Formula & Symmetry & expt. & Method & V/N [Å³/atom] \\
\hline
Ag$_2$Mn$_3$(P$_2$O$_7$)$_2$ & P$\bar{1}$ & volume = 12.12 Å³/atom (diffraction) & r2SCAN+U & 11.9 \\
LiCuS & P6$_3$/mmc & - & r2SCAN & 14.8 \\
Fe3IrPd2 & Cmmm & - & r2SCAN & 13.6 \\
LiSc$_2$TaN$_4$ & Pbca & - & r2SCAN & 11.1 \\
NH$_4$CrCl$_3$ & Cc & - & r2SCAN+rVV10 & 13.7 \\
PtSb$_2$S$_4$ & I4cm & - & r2SCAN+rVV10 & 24.5 \\
zinc telluride (ZnTe) & P4$_2$/mnm & ZnTe (F-43m): volume = 28.22 Å³/atom (diffraction) & r2SCAN+rVV10 & 29.6 \\
Al2BN3 & P21 & - & r2SCAN & 9.5 \\
MnScTiO5 & P212121 & - & r2SCAN+U & 10.9 \\
Ca$_3$TbAlTi$_3$O$_{12}$ & Pc & - & B3LYP & 11.1 \\
In$_2$W$_3$N$_6$ & Cm & - & r2SCAN & 11.7 \\
Ti$_3$Nb$_2$Mn$_5$ & C2/m & - & r2SCAN & 15.1 \\